Computed values

C$_{12}$H$_{14}$N$_4$O$_6$Zn (#2) was studied in HSE06+D3(BJ), where its calculated smallest direct gap equals 4.100 eV.

Within CAM-B3LYP, Ba$_2$InGaO$_5$ (#8) (+1% biaxial strain parallel to (001)) is found to have a calculated smallest direct gap of 6.652 eV.

SrAu$_2$GeO$_4$ (#23) was studied in revPBE0, where its calculated smallest direct gap equals 2.961 eV and its median energy of the optical transitions equals 7.793 eV.

Within HSE06 hybrid DFT, Cs$_2$InCl$_5$ (#123) ([100] axis strained by +1%, remaining dimensions unchanged) is found to have a calculated smallest direct gap of 4.417 eV, an energy relative to the unstrained cell of 0.199 meV/atom and a uniaxial stress, positive in tension of 0.165 GPa.

HfPt2S2Se4 (P3m1) (at 1 GPa) was studied in rMS-RPBEl, where its calculated smallest direct gap equals 0.962 eV.

Within HSE06 hybrid DFT, K$_2$Sn$_4$SeS$_7$ (#1) is found to have a calculated smallest direct gap of 2.886 eV.

Within r2SCAN meta-GGA, MgHg4Zn2Te7 (Imm2) is found to have a calculated smallest direct gap of 0.379 eV.

ZnInPTe (#160) was studied in N12, where its calculated smallest direct gap equals 0.672 eV.

Within HSEsol, SrK$_6$F$_8$ (#148) is found to have a calculated smallest direct gap of 7.428 eV.

α-Na$_2$UO$_4$ was studied in DD-r²SCANH+SOC, where its calculated smallest direct gap equals 4.866 eV.

A free-standing 2D crystal of ordered InTe$_{0.5}$Se$_{0.5}$ was studied in GW (G0W0 from HSE06), where its calculated smallest direct gap equals 2.692 eV.

Within r²SCAN+rVV10, stannite-type CuMn$_2$InSe$_4$ (under uniaxial strain of +0.5% in the [110] direction) is found to have a calculated smallest direct gap of 1.191 eV.

Within GGA-PBEsol, Sr$_5$N$_2$Se$_2$ (#12) (+1.5% biaxial strain parallel to (001)) is found to have a calculated smallest direct gap of 0.837 eV.

LaAg2InO2Se2 (P4mm) (on the lattice of LaAg2BiO2Se2) was studied in PBE0, where its calculated smallest direct gap equals 0.611 eV.

Within rVV10, C$_{10}$H$_{10}$Cl$_2$ZnN$_6$O$_2$ (#2) (in the unit cell of C$_{10}$H$_{10}$Cl$_2$HgN$_6$O$_2$) is found to have a calculated smallest direct gap of 2.464 eV.

BaSiP2O8 (C2/m) (-0.8% biaxial strain in the (001) plane) was studied in HSE06 hybrid DFT, where its calculated smallest direct gap equals 7.503 eV, its energy relative to the unstrained cell equals 1.708 meV/atom and its mean in-plane stress, positive in tension equals -2.248 GPa.

beta-V2O5 (P21/m) (+1% uniaxial strain along [010]) was studied in HSE06+D3(BJ), where its calculated smallest direct gap equals 3.111 eV. In experiments on unstrained V2O5 (Pmmn), the smallest direct gap is 2.3 eV (powder, diffuse reflectance).

4H-ZnS (+0.5% biaxial strain parallel to (11$\bar{2}$0)) was studied in evGW@r²SCAN, where its calculated smallest direct gap equals 3.931 eV and its median energy of the optical transitions equals 8.148 eV. As measured, unstrained ZnS (4H, P63mc) has a band gap of 3.85 eV.

Within GGA-PBEsol, LiNaTa$_2$O$_6$ (#38) is found to have a calculated smallest direct gap of 2.804 eV.

Within HSEsol, BaCaAl4Se4Te4 (C222) (-0.75% uniaxial strain along [010]) is found to have a calculated smallest direct gap of 3.255 eV.

SrSc$_2$S$_3$O (#36) (under biaxial strain of +2.25% in the (001) plane, other dimensions fixed) was studied in HSE06 hybrid DFT, where its calculated smallest direct gap equals 2.529 eV, its energy relative to the unstrained cell equals 7.543 meV/atom and its mean in-plane stress, positive in tension equals 2.316 GPa.

Within r2SCAN meta-GGA, Zr$_2$Mo$_3$WO$_{16}$ (#1) (under biaxial strain of +1% in the (001) plane, other dimensions fixed) is found to have a calculated smallest direct gap of 3.389 eV.

Al4GaInN12Sc6 (Cm) was studied in r²SCAN+rVV10, where its calculated smallest direct gap equals 2.857 eV.

Within sX-LDA, GeTiO$_3$ (#99) is found to have a calculated smallest direct gap of 3.999 eV and a median energy of the optical transitions of 7.876 eV.